silicon in R-3m, at 10 GPa; PBEsol; cell volume per atom 14.7 A^3/atom; vs measured: Si (Fd-3m) at ambient pressure: volume = 20.02 Å³/atom (diffraction)